Computed values

Hf4NbN5 (I4/mmm); PBE; volume 11 Å³ per atom
CNbTa (P3m1), -1.2% uniaxial strain along [1-100]; PET-OMAD-S (machine-learned potential); volume 14 Å³ per atom
AgNaO<sub>2</sub>Zn (I4mm), at 7.5 GPa; PET-OMAD-S (machine-learned potential); volume 13 Å³ per atom
AlLu<sub>4</sub>NbO<sub>10</sub> (Cc); MACE-MPA-0 (machine-learned potential); volume 14 Å³ per atom
Ag<sub>3</sub>CsS<sub>2</sub> (C2/m); PBEsol; volume 23 Å³ per atom [measured: volume = 24.09 Å³/atom (diffraction)]
Hf<sub>2</sub>Se<sub>6</sub>Zr (P-3m1); PBE+D3(BJ); volume 24 Å³ per atom
AsSiTa (P4/nmm); PET-OMAD-S (machine-learned potential); volume 16 Å³ per atom [measured: volume = 16.03 Å³/atom (diffraction)]
Hf<sub>2</sub>N<sub>5</sub>Ti<sub>3</sub> (R-3m), +1% biaxial strain in the (0001) plane; PBE; volume 11 Å³ per atom
CGe<sub>3</sub>Ta<sub>4</sub> (Pm); PBE; volume 16 Å³ per atom
fcc Ru; PET-OMAD-S (machine-learned potential); volume 13 Å³ per atom [measured: Ru (P63/mmc): volume = 13.55 Å³/atom (diffraction)]
HfSe<sub>2</sub> (Fm-3m); PBE; volume 24 Å³ per atom
HfO<sub>6</sub>Pb<sub>2</sub>Ti (Fm-3m); PET-MAD-S 1.6+D3(BJ) (machine-learned potential); volume 13 Å³ per atom
RbTe<sub>2</sub>Y (P6<sub>3</sub>/mmc); MACE-MPA-0 (machine-learned potential); volume 38 Å³ per atom
HfO<sub>4</sub>Ti (Cm), +1% uniaxial strain along [010]; PBE; volume 14 Å³ per atom
wurtzite GaN, +1.5% uniaxial strain along [11-20]; PBEsol; volume 11 Å³ per atom [measured: unstrained GaN (P63mc): volume = 11.52 Å³/atom (diffraction)]
Al<sub>4</sub>NiRu (R-3m); PBE; volume 16 Å³ per atom
quartz (O<sub>2</sub>Si) (P3<sub>1</sub>21); LDA; volume 12 Å³ per atom [measured: volume = 12.58 Å³/atom (298 K, diffraction)]
PbS<sub>4</sub>SiZn (R3m); optB88-vdW; volume 24 Å³ per atom
Ga2NAs (R3m); PBEsol; volume 17 Å³ per atom
In<sub>3</sub>Sn (Cmmm), -1.5% biaxial strain in the (010) plane; LDA; volume 25 Å³ per atom
GaIn<sub>5</sub>N<sub>6</sub> (P3m1), -1.5% biaxial strain in the (0001) plane; PBEsol; volume 15 Å³ per atom
layered hexagonal AlN; PBE+D3; volume 10 Å³ per atom [measured: AlN (P63mc): volume = 10.43 Å³/atom (diffraction)]
C<sub>3</sub>Si<sub>3</sub>Sn<sub>2</sub>Zr<sub>2</sub> (P3m1), at 2 GPa; PBEsol; volume 16 Å³ per atom
reidite (O<sub>4</sub>SiZr) (I4<sub>1</sub>/a); PET-MAD-S 1.6+D3(BJ) (machine-learned potential); volume 10 Å³ per atom [measured: volume = 10.09 Å³/atom (diffraction)]
Ni<sub>4</sub>Sb<sub>4</sub>YYb<sub>3</sub> (P-43m), at 12 GPa; r2SCAN; volume 19 Å³ per atom
Hg<sub>4</sub>SeTe<sub>3</sub> (P-43m); Stillinger-Weber (force field); volume 32 Å³ per atom
MnMg4S5 (P3m1); SevenNet-l3i5 (machine-learned potential); volume 23 Å³ per atom
InN<sub>2</sub>Sc (R-3m), at 12 GPa; PBEsol; volume 11 Å³ per atom
CaCu5-type LaCo5 (P6/mmm), +0.8% biaxial strain in the (11-20) plane; PBEsol; volume 14 Å³ per atom [measured: unstrained LaCo5 (P6/mmm): volume = 14.96 Å³/atom (diffraction)]
TaTi (R-3m); EAM (force field); volume 18 Å³ per atom
MnPTe<sub>3</sub> (C2); rev-vdW-DF2; volume 26 Å³ per atom
Hf<sub>2</sub>N<sub>2</sub>O (I4/mmm); SevenNet-0 (machine-learned potential); volume 17 Å³ per atom